C6H6CuN2O4 (C2/c): calculated and measured properties

### Volume
| source | value | notes |
|---|---|---|
| r²SCAN+rVV10 | 9.48 Å³/atom | calculated |
| expt. | 10.01 Å³/atom | 295 K, diffraction |
| expt. | 9.49 Å³/atom | 20 K, diffraction |
| expt. | 10.12 Å³/atom | 295 K, diffraction |